Calculated properties

According to r2SCAN+U, La2MgMoO6 (P21/c) has a shear modulus of 72 GPa and a Young's modulus of 186 GPa.
According to r2SCAN+U, the (1 0 0) surface of Bi2O4Sr (C2/m) has an ionization potential of 4.9 eV.
At the r2SCAN level, the (110) surface of ZnFeCr4O8 (F-43m) (remark: may be polar) shows a surface energy of 1.6 J/m².
At the LDA level, N3Nb2 (Pnma) shows a bulk modulus of 350 GPa. Experimentally, it has a bulk modulus of 300 GPa (compression in a diamond anvil cell).
According to r2SCAN+D4, Sb2TeSe2 (P-3c1) has a shear modulus of 9 GPa and a Young's modulus of 25 GPa.
According to r2SCAN, the (3 3 1) surface of ordered NiGa0.5Al0.5 (Fm-3m) (no spin) has a surface energy of 1.7 J/m².
At the HSE06 level, AlLaN2 (P3121) shows a calculated band gap of 3.6 eV.
According to r2SCAN, Pt7Se2Y5 (I4/mmm) has a bulk modulus of 112 GPa.